We ran LDA on Ta [Im-3m] and found that its volume is 17.1 Å³/atom. Experimentally, Ta (Im-3m) has a volume of 18.06 Å³/atom (diffraction).

When Al7InN4P4 [Cm] (+1% biaxial strain in the (010) plane) is calculated with PBE, the volume is 15.8 Å³/atom.

We ran GFN1-xTB (tight binding) on RuW7 [P-4m2] and found that its volume is 17.3 Å³/atom.

When TiSi2O6 [C222] (-3% biaxial strain in the (001) plane) is calculated with PET-OMAD-S (machine-learned potential), the volume is 15.3 Å³/atom.

We ran PBE on In3STe2 [P-3m1] (biaxially strained by -0.75% in the (0001) plane) and found that its volume is 28.2 Å³/atom.

When Al10MoW [P312] (biaxially strained by -1% in the (0001) plane) is calculated with PBEsol, the volume is 15.0 Å³/atom.

When InO3Sc [P63/mmc] (biaxially strained by +1% in the (0001) plane) is calculated with PBEsol, the volume is 12.9 Å³/atom.

When HgSeTeZn [Pmm2] is calculated with Stillinger-Weber (force field), the volume is 28.0 Å³/atom.

When K2Te [P63/mmc] is calculated with LDA, the volume is 34.0 Å³/atom. When K2Te (Fm-3m) is measured, the volume is 45.15 Å³/atom (diffraction).

We ran PET-OMAD-S (machine-learned potential) on Mg3Ru2 [P4132] (biaxially strained by -0.5% in the (001) plane) and found that its volume is 16.2 Å³/atom. When unstrained Mg3Ru2 (P4132) is measured, the volume is 16.68 Å³/atom (293 K, diffraction).

When O5TaV [I4mm] is calculated with PBE, the volume is 17.4 Å³/atom. As measured, O5TaV (Pnma) has a volume of 16.19 Å³/atom (diffraction).

When Ru2CuNi [Pmmm] (+1.5% biaxial strain in the (001) plane) is calculated with PBE, the volume is 12.9 Å³/atom.

When HfO6Pb2Sn [I4/m] (biaxially strained by -1.6% in the (100) plane) is calculated with SevenNet-l3i5 (machine-learned potential), the volume is 13.8 Å³/atom.

When PbCdSn2S4 [C2/m] (-1.5% biaxial strain in the (100) plane) is calculated with LDA, the volume is 22.4 Å³/atom.

We ran GFN1-xTB (tight binding) on Mo2SSe3 [P3m1] (+2% biaxial strain in the (0001) plane) (remark: doubtful: it relaxed to a cell whose proportions differ from the given one's by over 8%) and found that its volume is 20.3 Å³/atom.

When TaWSSe3 [P3m1] is calculated with PBE+D3(BJ), the volume is 19.9 Å³/atom.